Computed values

Within PBE, the (100) face of SiGeO₄ (space group P2₁, no. 4) (4.4 Å thick film) is found to have an ionization potential of 8.27 eV.
Within PBE, a film with its surfaces parallel to the (110) planes of GaLi₂PTe (approximately 10 Å thick, indexed in the unit cell of the ordered structure) is found to have a work function of 4.55 eV.
Within r²SCAN, BiPbBaSbS₆ (space group Cm, no. 8) (remark: doubtful: it includes the strain energy of another functional's geometry) is found to have an energy of mixing from Ba2BiSbS6 and Pb2BiSbS6 in the C2/m structure of -2.069 meV/atom.
Within MACE-MPA-0 (machine-learned potential), Ge₄Si (space group C2/m, no. 12) is found to have a volume of 22.6 Å³ per atom.
CrB-type scandium monosilicide was studied in PBE, where its calculated band gap equals 0.00 eV. Experiment gives ScSi (Cmcm) a band gap of 0 eV (metallic, no gap).
Within PBE, a neutral Zn monovacancy in wurtzite zinc oxide (36-site supercell) is found to have a mean outward shift of the defect site's first shell of neighbours of 0.217 Å and a largest shift of a host atom of 0.279 Å.
A Ba atom occupying a Ca lattice site in calcium hydride fluoride (CaHF) (space group F4̄3m, no. 216) (1-in-8 replacement) was studied in PBEsol, where its lattice constant a equals 5.509 Å, its mean distance from the doped site to its 8 nearest neighbours equals 2.550 Å and its change in volume per atom equals 6.302 %.
The (001) face of tellurium (Te) (space group Pm3̄m, no. 221) (16.0 Å thick film) was studied in PBE, where its surface energy equals 0.16 J/m².
tin monosulfide (SnS) (space group Pnma, no. 62) was studied in PET-OMAD-S (machine-learned potential), where its volume equals 23.2 Å³ per atom. Experimentally, it has a volume of 24.54 Å³/atom (diffraction).
The (112̄0) face of Zn₄MgS₅ (space group R3m, no. 160) (7.8 Å thick film) was studied in PBE, where its electron affinity equals 3.53 eV.
Within PET-OMat-S (machine-learned potential), Na2LiBi3S6 (space group C2/m) is found to have an elastic Debye temperature of 244.1 K.
Within r²SCAN, a Te atom occupying an As lattice site (site 2 of 5) in Al₂In₃As₅ (space group Cm, no. 8) (1-in-15 replacement) is found to have a lattice constant a of 14.02 Å, a lattice constant b of 4.208 Å, a lattice constant c of 10.41 Å, a mean distance from the doped site to its 4 nearest neighbours of 2.838 Å and a change in volume per atom of 2.726 %.